Calculated properties

Task: estimate the GW (G0W0 from PBE) result for ordered Zr0.75Hf0.25O2 (P-4m2, tetragonal) (biaxially strained by +1.5% in the (001) plane).
Answer: theoretical band gap 5.3 eV

Task: estimate the GW (G0W0 from PBE) result for Al2PAs (R3m) (-0.5% uniaxial strain along [1-100]).
Answer: theoretical Eg (direct) 2.944 eV

Task: estimate the PET-MAD-S 1.6 (machine-learned potential) result for CuPt-ordered InGaSb2 (R3m).
Answer: V/N 32 Å^3/atom

Task: estimate the DFT-PBEsol result for BaMgHfZrO6 (Pmmm, orthorhombic).
Answer: electron effective mass 0.38 m0

Task: estimate the HSE06@PBE result for Cd3STe2 (P3m1, trigonal).
Answer: theoretical Eg (direct) 0.868 eV

Q: What does LAK give for γ-molybdenum monocarbide?
A: The near-Fermi-level density of states (DOS, window half-width ≈ 0.2 eV) is 0.193 states/eV per atom, the Fermi-surface average of vF is 5.631 10⁵ m/s, the orientationally averaged unscreened plasma frequency is 3.935 eV, the free-carrier plasma energy in the ab plane is 4.123 eV, the Drude plasma frequency for light polarized along c is 3.530 eV and the direction-averaged ρλ is 18.71 10⁻¹⁶ Ω m².

Q: What does vdW-DF-cx give for Mn2CrO4 (C2/c, monoclinic)?
A: The V/N is 11 Å^3/atom.

Experiment gives unstrained SiO2 (P3121) a volume of 12.56 Å³/atom (diffraction).
Q: What does PET-MAD-S 1.6 (machine-learned potential) give for alpha-quartz silicon dioxide (+2% axial strain in the [11-20] direction)?
A: The V/N is 13 Å^3/atom.

When ZrO2 (tetragonal, P42/nmc) at ambient pressure is measured, the highest zone-centre phonon is 648 cm⁻¹ (powder, Raman spectroscopy).
Q: What does DFT-PBEsol give for zirconium oxide (P4_2/nmc, tetragonal) (under 2.5 GPa) (remark: without LO-TO splitting)?
A: The maximum zone-center phonon frequency (no LO-TO splitting) is 654 cm-1.

Q: What does DFT-PBEsol give for MnRu3Pt2Pd2 (Pmmm, orthorhombic) (remark: not the ground state)?
A: The V/N is 14 Å^3/atom.

Task: estimate the PBE+D3(BJ) result for ordered AlTe0.25Se0.25S0.5 (P3m1, trigonal) (uniaxially strained by +1.5% along [1-100], zero transverse strain).
Answer: strain energy 1.419 meV/atom and uniaxial stress (tension positive) 1.387 GPa

Task: estimate the DFT-PBE result for Rb3Au3Sb2 (R-3m, rhombohedral) (-0.75% axial strain in the [0001] direction).
Answer: directionally averaged hole effective mass (harmonic mean) 0.484 m0, strain energy 0.177 meV/atom and uniaxial stress (tension positive) -0.210 GPa

Task: estimate the DFT-HSE06 result for a sheet of BiSb3Se2Te4 (+1.6% uniaxial strain in its plane, at right angles to a shortest lattice vector).
Answer: ionization potential 5.3 eV

Q: What does DFT-r2SCAN give for AlBNP (P-6m2, hexagonal)?
A: The theoretical band gap is 0.8 eV.

Task: estimate the DFT (LDA) result for Zr2InC MAX phase.
Answer: V/N 18 Å^3/atom

Task: estimate the DFT-PBE result for Rh2NiCu (Cm).
Answer: near-Fermi-level density of states (DOS, window half-width ≈ 0.2 eV) 1.457 states/eV per atom and Fermi-surface average of vF 2.049 10⁵ m/s

Q: What does CHGNet 0.3.0 (machine-learned potential) give for ordered W0.5Mo0.5O3 (P4cc, tetragonal) (under biaxial strain of -1.5% in the (100) plane, other dimensions fixed) (remark: without LO-TO splitting)?
A: The maximum zone-center phonon frequency (no LO-TO splitting) is 986 cm-1.

Task: estimate the DFT-PBE result for Cd3HgS3Se (P3m1) (+1.2% shear strain between [1-100] and [11-20]).
Answer: mean NN distance 2.593 Å, shortest Se nearest-neighbour distance 2.669 Å and d_max from Se to its first coordination shell 2.695 Å

Q: What does PET-MAD-S 1.6 (machine-learned potential) give for ordered ScTa0.5Nb0.5Ru2Si2 (Pm, monoclinic) (+3.38% shear deformation between [001] and [100])?
A: The strain energy is 4.429 meV/atom and the shear stress is 2.755 GPa.

Task: estimate the MACE-MPA-0 (machine-learned potential) result for InBNAs (P3m1, trigonal).
Answer: C44 16.08 GPa, Poisson's ratio (Voigt–Reuss–Hill average) 0.341, longitudinal wave velocity of the polycrystalline aggregate 4.352 km/s, transverse acoustic velocity vT in polycrystalline form 2.137 km/s and Debye temperature from elastic constants 286.0 K

Q: What does DFT-r2SCAN give for Ni6SnO8 (Cc)?
A: The largest single-site spin moment (m_max) is 1.580 Bohr magnetons.

Task: estimate the DFT-r2SCAN result for antiperovskite Li3OBr (Pm-3m).
Answer: formation energy per atom -1.9 eV atom⁻¹

Task: estimate the DFT (LDA) result for YSc2InAs4 (I4/mmm).
Answer: near-Fermi-level density of states (DOS, window half-width ≈ 0.2 eV) 0.202 states/eV per atom

Q: What does DFT-PBE give for W2Ta (P-3m1, trigonal) (same cell size and shape as W2Mo)?
A: The mean NN distance is 2.744 Å and the Ta-site bond length averaged over the 8 nearest neighbours is 2.757 Å.